Calculated properties

crystal; symmetry; case; functional; remark; result; experiment
Ti5Nb2Au; I4/mmm; neutral missing Ti atom (next to 8 Ti), 32-atom cell; TM; -; density of states within about 0.4 eV of the Fermi level 1.435 states/eV per atom; -
LaPtGa2Al; Imm2; (100)-oriented surface, 17.0 Å film; r2SCAN+SOC; -; density of states within about 0.2 eV of the Fermi level 0.531 states/eV per atom; -
Al5BN3As3; P3m1; Se substituting for As (site 3 of 3), 1 in 12; r²SCAN; -; "lattice constant a 3.429 Å; lattice constant c 17.34 Å; mean distance from the doped site to its 4 nearest neighbours 2.412 Å; change in volume per atom 0.497 %"; -
monoclinic RhBi2; -; (010)-oriented surface, 3.4 Å film; HSE06; doubtful: it includes the strain energy of another functional's geometry; surface energy 0.80 J/m2; -
dititanium nitride (Ti2N); P-31m; -; MACE-MPA-0 (machine-learned potential); -; volume 12.3 Å³/atom; Ti2N (I41/amd): volume = 12.58 Å³/atom (diffraction)
Rh3Zn2Al; Cmmm; (010)-oriented surface, 6.3 Å film; r²SCAN; -; density of states within about 0.2 eV of the Fermi level 0.551 states/eV per atom; -
SrPtGa6; P4/mmm; neutral H interstitial, 32-atom cell; PBEsol; -; density of states within about 0.4 eV of the Fermi level 0.283 states/eV per atom; -
beta-Nb2C; P-31m; La substituting for Nb, 1 in 18; r²SCAN; -; substitution energy 3.57 eV; -
Ti2Al; Pnma; (001)-oriented surface, 12.6 Å film; MS-B86bl; -; work function 3.56 eV; -
Sc3ZrGe2C2; P3m1; Hf substituting for Zr, 1 in 4; PBEsol; -; density of states within about 0.4 eV of the Fermi level 0.300 states/eV per atom; -
Ta2MoO6; P42/mnm; (001)-oriented surface, 12.8 Å film; r2SCAN+rVV10; -; theoretical band gap 0.00 eV; -
SnSi7Ge8; Pmm2; neutral missing Si atom (site 3 of 5), 32-atom cell; r²SCAN; -; "mean outward shift of the defect site's first shell of neighbours -0.193 Å; largest shift of a host atom 0.301 Å"; -
Co2Sb3; R-3c; (10-11)-oriented surface, 10.5 Å film; HISS; -; theoretical band gap 0.00 eV; -
Cu2SnTe3; Cm; Se substituting for Te (next to 3 Cu and 1 Sn), 1 in 15; mBEEF; -; density of states within about 0.4 eV of the Fermi level 0.179 states/eV per atom; -
Mn2SnPb3; Fmm2; -; r²SCAN; -; magnetic moment 1.17 μB/atom; -
HCrO2; Cc; neutral O vacancy (site 1 of 2), 32-atom cell, from the pure elements; PBEsol; doubtful: it relaxed to a cell whose proportions differ from the given one's by over 8%; formation energy 4.30 eV; -
YScB4; P6/mmm; neutral Y vacancy, 24-atom cell, from the pure elements; HSE06; doubtful: it includes the strain energy of another functional's geometry; formation energy 4.32 eV; -
RuRh5Al6; Immm; -; PBEsol; without LO-TO splitting; highest zone-center phonon 370 cm-1; -
ytterbium oxybromide (YbOBr); P4/nmm; freestanding sheet, 1 layer; r2SCAN+D3(BJ); doubtful; theoretical band gap 0.00 eV; -
Ga5NP3As; R3m; (11-20)-oriented surface, 3.8 Å film; HISS; -; electron affinity 3.28 eV; -
Hf2Se3Te; Pm; neutral Se on the Te site, 24-atom cell, from the pure elements; MACE-MPA-0 (machine-learned potential); doubtful: it includes the strain energy of another functional's geometry; formation energy -0.82 eV; -
WMo2O8; P-3m1; -; HSE06; doubtful: it includes the strain energy of another functional's geometry; formation energy -1.90 eV/atom; -
hexagonal magnesium boron nitride; -; As substitutional on Mg (4-fold site), 1 in 18; HSE06; -; "theoretical widest gap near the Fermi level 1.927 eV; theoretical gap between filled and empty levels 0.000 eV; net spin moment of the cell 1 μB; largest spin moment on one atom 0.131 μB"; -
Hf2AsP; R3m; -; HSE06; -; theoretical band gap 0.00 eV; -